First-principles data

With HSE, we obtain for tetragonal K2PtI4Cl2 (I4/mmm, No. 139) a theoretical E_g^dir of 1.44 eV. Calculations on BaCr2Te4 (C2/m) with r²SCAN yield a volume per atom of 33.1 Å³ per atom. Calculations on Ca3SnH2 (Cmcm) with r2SCAN+rVV10 yield a net magnetic moment μ of 0.00 Bohr magnetons per atom. With r2SCAN+rVV10, we obtain for Cs2LaAuCl6 (Fm-3m) a calculated density of 4.18 g/cm^3 and an atomization energy per atom of 3.81 eV per atom. With GGA-PBE, we obtain for GdY3S6 (R3) a volume per atom of 25.7 Å³ per atom. With PBE linear response, Monte Carlo, we obtain for trigonal MnCoSb2 (P-3m1, No. 164) (transition: Curie) a Curie temperature from linear-response exchange parameters of 302 K. Calculations on orthorhombic barium tungstate (BaWO4) (Cmc21, No. 36) with r²SCAN yield a theoretical VBM–CBM gap of 2.67 eV. With r²SCAN, we obtain for monoclinic AgCdF4 (P21/c, No. 14) a largest site-resolved magnetic moment of 0.56 μB, a volume magnetization μ_0M of 0.00 T and a lowest energy among non-FM spin configurations, referenced to FM of -3 meV per magnetic atom. Calculations on RbAuO2 (Cmcm) with r²SCAN yield a shear modulus G of 14 GPa and an elastic modulus (E) of 37 GPa. Calculations on Mg2ZnN2 (I4/mmm) with r²SCAN yield a theoretical VBM–CBM gap of 1.79 eV. Calculations on trigonal Li2ICl (P3m1, No. 156) with r²SCAN yield a formation enthalpy of -1.69 eV per atom. With r²SCAN, we obtain for triclinic ZnAuF5 (P-1, No. 2) a Debye sound velocity of 1.86 km s⁻¹, a longitudinal sound velocity along the fastest direction of 4.85 km s⁻¹, a slowest speed of sound in any crystal direction of 1.03 km s⁻¹, an acoustic impedance Z (polycrystal) of 20.0 MRayl and a Cahill minimum thermal conductivity κ_min at 300 K of 0.63 W/m·K. With r²SCAN, we obtain for tetragonal Mn8PdAu (P4/mmm, No. 123) a theoretical VBM–CBM gap of 0.00 eV. As measured, CsNiCl3 (P63/mmc) has an ordered moment of 0.9 μB (for Ni, neutron diffraction). With r2SCAN+rVV10, we obtain for CsNiCl3 (P63/mmc) a largest site-resolved magnetic moment of 1.59 μB, a volume magnetization μ_0M of 0.00 T and a lowest energy among non-FM spin configurations, referenced to FM of -5.6 meV per magnetic atom. With r2SCAN+U, we obtain for triclinic K6Mn7Sb3O18 (P-1, No. 2) a formation enthalpy of -1.90 eV per atom. With r²SCAN, we obtain for tetragonal HfTa4As4 (I4/m, No. 87) a net magnetic moment μ of 0.00 Bohr magnetons per atom. With r²SCAN, we obtain for cubic LiFe3N (Pm-3m, No. 221) a largest site-resolved magnetic moment of 2.59 μB, a volume magnetization μ_0M of 1.65 T, a spin polarization ratio at the Fermi energy (absolute value) of 81 % and a lowest energy among non-FM spin configurations, referenced to FM of 31 meV per magnetic atom. Calculations on cubic sodium hexabromoplatinate (Na2PtBr6) (Fm-3m, No. 225) with r2SCAN with spin-orbit coupling yield a r2SCAN spin splitting at the valence band maximum of 0.000 meV, a Rashba spin-orbit coupling strength at the top of the valence band in r2SCAN of 0.00 eV Å, a conduction-band-edge spin splitting calculated with r²SCAN of 0.000 meV, a r²SCAN conduction-band-edge Rashba constant of 0.00 eV Å and a ΔE_valley (VBM, r2SCAN) of 0.000 meV. With r2SCAN+rVV10, we obtain for trigonal AgZr3Se6 (P-31m, No. 162) a volume per atom of 24.3 Å³ per atom. With GGA-PBE, we obtain for LaCo3NiB4 (P2) a bulk modulus B of 198 GPa. Calculations on trigonal Ti2CrH6 (P-3m1, No. 164) with GGA-PBE yield a formation enthalpy of -0.31 eV per atom. Calculations on cubic PmPtBi (F-43m, No. 216) with r²SCAN (remark: 4f moments left out) yield a net magnetic moment μ of 0.00 Bohr magnetons per atom. With r2SCAN+U, we obtain for hexagonal K3CoO3Br (P63/m, No. 176) (remark: the magnetic order is undecided) a largest site-resolved magnetic moment of 0.99 μB, a volume magnetization μ_0M of 0.07 T and a lowest energy among non-FM spin configurations, referenced to FM of 0.0 meV per magnetic atom. With r²SCAN, we obtain for hexagonal barium titanium selenide a net magnetic moment μ of 0.00 Bohr magnetons per atom. Calculations on monoclinic Li3Ga2BH12 (C2, No. 5) with a learned potential, on a structure that the potential relaxed and DFT didn't yield a MLIP-relaxed volume (no DFT relaxation) of 10.56 Å³ per atom. Calculations on trigonal LiMnSe2 (P3m1, No. 156) with r²SCAN yield a volume per atom of 24.0 Å³ per atom. With r²SCAN, we obtain for Na3BiSnO5 (C2/m) an ion-clamped dielectric constant (r²SCAN) of 3.81. With r2SCAN+U+rVV10, we obtain for orthorhombic ferric oxychloride (FeOCl) (Pmmn, No. 59) a net magnetic moment μ of 0.00 Bohr magnetons per atom. With r²SCAN, we obtain for BaTe2 (I4/mcm) a volume per atom of 39.5 Å³ per atom. Calculations on hexagonal Y3Rh2IrSn3 (P-62m, No. 189) with r²SCAN yield a calculated density of 8.93 g/cm^3, an E_hull (compound itself excluded from the hull) of 10 meV atom⁻¹, an atomization energy per atom of 5.39 eV per atom and a density of states at the Fermi energy of 0.94 per eV per atom. Calculations on orthorhombic nitrate radical (NO3) (Fmmm, No. 69) (nonmagnetic calculation) with r2SCAN+D4 yield a volume per atom of 15.4 Å³ per atom. Calculations on LuTiNi2H6 (Amm2) with r²SCAN yield a volume per atom of 7.6 Å³ per atom.